* WGe2 (P6222): HSE (remark: without LO-TO splitting) top zone-centre optical mode 261 cm⁻¹
* HgZn2Te3 (P3m1), +3.6% shear strain between [1-100] and [11-20]: Stillinger-Weber (force field) (remark: without LO-TO splitting) top zone-centre optical mode 271 cm⁻¹
* chalcopyrite MgSiN2 (I-42d): r²SCAN (remark: without LO-TO splitting) top zone-centre optical mode 887 cm⁻¹ [experiment: MgSiN2 (wurtzite-derived orthorhombic, Pna21): highest zone-centre phonon 1026 cm⁻¹ (powder, Raman)]
* MgCd4Se5 (R3m), +1.2% biaxial strain in the (0001) plane: HSE (remark: without LO-TO splitting) top zone-centre optical mode 297 cm⁻¹
* copper indium oxide (CuInO$_2$) (#166), same cell size and shape as CuTlO$_2$: GGA-PBEsol (remark: without LO-TO splitting) top zone-centre optical mode 564 cm⁻¹ [experiment: unstrained CuInO2 (3-layer polytype, R-3m): highest zone-centre phonon 678 cm⁻¹ (powder, Raman)]
* K$_3$TeO$_3$F$_3$ (#146): SevenNet-l3i5 (machine-learned potential) (remark: without LO-TO splitting) top zone-centre optical mode 742 cm⁻¹
* Au$_2$Ca$_2$PSb (#156), under an applied pressure of 3 GPa: GGA-PBEsol (remark: without LO-TO splitting) top zone-centre optical mode 233 cm⁻¹
* PtAu2 (C2/m), +1.2% uniaxial strain along [100]: GGA-PBEsol (remark: without LO-TO splitting) top zone-centre optical mode 165 cm⁻¹